How well do first-principles methods describe CaSiF6 (R-3)?

### Lattice constant c
| source | value | notes |
|---|---|---|
| hybrid DFT (HSE06) | 13.69 Å | calculated |
| DFT (r2SCAN) | 13.74 Å | calculated |
| measured | 13.583 Å | laboratory powder X-ray diffraction |

### Lattice constant a
| source | value | notes |
|---|---|---|
| hybrid DFT (HSE06) | 5.5 Å | calculated |
| DFT (r2SCAN) | 5.219 Å | calculated |
| measured | 5.35 Å | laboratory powder X-ray diffraction |